Computed values

Within PET-OMat-S (machine-learned potential), Ti4V5 (I4/mmm) (remark: without LO-TO splitting) is found to have a highest zone-center phonon of 265 cm-1.
Within r2SCAN, Ga$_{4}$Y$_{3}$N$_{7}$ (R3m) is found to have an electron effective mass of 0.34 m_e.
MnPdN$_{2}$ (I$\bar{4}$2d) (ε_[100] = -1.2%, uniaxial) was studied in r2SCAN, where its volume equals 11 Å³/atom.
NiCo2Al3 (I4/mmm) was studied in PBEsol, where its bulk modulus equals 184 GPa.
Ba4PbSeI2 (P2/m) (-1.5% biaxial strain in the (001) plane) was studied in PBEsol, where its volume equals 41 Å³/atom.
TiTa$_{2}$Fe$_{3}$ (P4/mmm) was studied in LDA, where its lowest optical phonon at the zone centre (negative if imaginary) equals 76.76 cm⁻¹.
ordered Al$_{0.5}$Ga$_{1.5}$NAs (R3m) was studied in r2SCAN, where its formation energy equals -0.3 eV/atom.
Within MACE-MPA-0 (machine-learned potential), Y$_{5}$Sc$_{3}$Sb$_{8}$ (R$\bar{3}$m) is found to have a formation energy of -1.1 eV/atom.
Within HSE06, cesium bismuth telluride (C2/m) (-1% (100) biaxial strain) is found to have a volume of 37 Å³/atom. In experiments on unstrained CsBi4Te6 (C2/m), the volume is 36.49 Å³/atom (293 K, diffraction).
Sr$_{2}$Sc$_{2}$O$_{5}$ (P4/mmm) (ε_[100] = -3%, uniaxial) was studied in HSE06, where its volume equals 14 Å³/atom.
Sr4CuAg3Zn2 (Cm) (+2% biaxial strain in the (001) plane) was studied in PBEsol, where its volume equals 26 Å³/atom.
Pb$_{9}$SnBi$_{2}$ (P4/mmm) (lattice parameters set to In$_{9}$SnBi$_{2}$ values) was studied in PBEsol (remark: doubtful: the k-mesh, or the interpolation on it, may be too coarse), where its density of states within about 0.4 eV of the Fermi level equals 0.464 states/eV per atom.
Within MACE-MPA-0 (machine-learned potential), YNbO4 (I41/amd) is found to have a lowest optical phonon at the zone centre (negative if imaginary) of 88.10 cm⁻¹.
La3Te4 (I-43d) (+2% uniaxial strain along [110], other dimensions held) was studied in PBEsol, where its density of states within about 0.4 eV of the Fermi level equals 0.757 states/eV per atom, its energy relative to the unstrained cell equals 3.591 meV/atom and its uniaxial stress, positive in tension equals 1.755 GPa.
Within evGW@r2SCAN, ordered Y$_{3}$Sc$_{0.5}$Al$_{0.5}$N$_{4}$ (P2/m) is found to have a calculated band gap of 0.9 eV.
Sr$_{3}$Bi$_{2}$S$_{4}$Te$_{2}$ (R$\bar{3}$m) was studied in r2SCAN+D3(BJ), where its hole mass (harmonic mean over directions) equals 0.882 m_e, its shear modulus (Hill average) equals 23.48 GPa, its Young's modulus (Hill average) equals 58.32 GPa, its elastic constant C11 equals 85.14 GPa and its elastic constant C12 equals 22.55 GPa.
ZrSn$_{2}$ (I4$_{1}$/amd) was studied in r2SCAN, where its volume equals 23 Å³/atom.
Within r2SCAN, IrRu5 (Cmmm) (-1% biaxial strain in the (001) plane) is found to have a density of states within about 0.2 eV of the Fermi level of 0.952 states/eV per atom, an energy relative to the unstrained cell of 5.492 meV/atom and a mean in-plane stress, positive in tension of -6.129 GPa.
ScCu2Ni2In (P-4m2) was studied in PET-OMat-S (machine-learned potential), where its bulk modulus equals 121 GPa.
NiCo (Pmma) (at a pressure of 9 GPa) was studied in PBEsol, where its lattice constant a equals 3.930 Å, its lattice constant b equals 2.407 Å, its lattice constant c equals 4.236 Å, its density equals 9.747 g/cm³, its mean distance to the nearest neighbour equals 2.394 Å and its mean distance from the Co site to its 12 nearest neighbours equals 2.420 Å.
GdAgOS (P4/nmm) was studied in PBEsol, where its elastic constant C33 equals 107.6 GPa, its elastic constant C44 equals 29.53 GPa, its largest spin moment on one atom equals 6.842 μB, its Poisson's ratio (Hill average) equals 0.308, its longitudinal speed of sound in a polycrystal equals 4.269 km/s and its transverse speed of sound in a polycrystal equals 2.251 km/s.
Within HSE06, Mg$_{2}$Y$_{3}$Sn (P$\bar{3}$m1) (-2.4% (0001) biaxial strain) is found to have a density of states within about 0.2 eV of the Fermi level of 0.425 states/eV per atom.
Within r2SCAN, HfTaC2 (R-3m) (-1% biaxial strain in the (10-10) plane) is found to have a lattice constant a of 3.214 Å, a lattice constant c of 15.62 Å, a density of 13.79 g/cm³, a mean distance to the nearest neighbour of 2.242 Å, a shortest distance from Hf to its first shell of neighbours of 2.282 Å and a longest distance from Hf to its first shell of neighbours of 2.296 Å. When unstrained Ta0.5Hf0.5C (alloy, rock salt, Fm-3m) is measured, the density is 13.6 g/cm³ (X-ray diffraction).
Si6H16O4P2 (P-1) was studied in HSE06+D3(BJ), where its calculated smallest direct gap equals 4.713 eV.